First-principles data

With GFN1-xTB (tight binding), we obtain for Cu7Au (P-6m2) a volume per atom of 14.6 A^3/atom.

Calculations on B2 lead(II) selenide (at a pressure of 2 GPa) with GFN1-xTB (tight binding) yield a volume per atom of 22.4 A^3/atom. When PbSe (Fm-3m) at ambient pressure is measured, the volume is 28.67 Å³/atom (298 K, diffraction).

Calculations on ScIn2SiS2 (C2/c) (at a pressure of 4 GPa) with PET-OMat-S (machine-learned potential) yield a volume per atom of 20.9 A^3/atom.

Calculations on Y4Au3Zn (P4/mmm) (ε_biax = -3% in the (001) plane) with PET-OMAD-S (machine-learned potential) yield a volume per atom of 21.6 A^3/atom.

With SevenNet-0 (machine-learned potential), we obtain for Ba2ZnSeO6 (Fm-3m) (+1.2% uniaxial strain along [001]) a volume per atom of 13.3 A^3/atom.

Calculations on ZrTa2Fe3 (P4/mmm) (+1.2% biaxial strain in the (001) plane) with AM05 yield a volume per atom of 14.4 A^3/atom.

Calculations on Cs2Lu2Bi2S (I4/mmm) with r2SCAN yield a volume per atom of 38.0 A^3/atom.

Calculations on NiRu6Al (P4/mmm) with r2SCAN yield a volume per atom of 13.2 A^3/atom.

With PBEsol, we obtain for TlCdSbBr6 (P312) a volume per atom of 34.8 A^3/atom.

Calculations on Sc2Mg3Ge (Pm) with r2SCAN yield a volume per atom of 21.0 A^3/atom.

With r2SCAN, we obtain for La2Pd2In (P4/mbm) a volume per atom of 24.9 A^3/atom.

With PBEsol, we obtain for CrMo4Ni (P3m1) a volume per atom of 14.2 A^3/atom.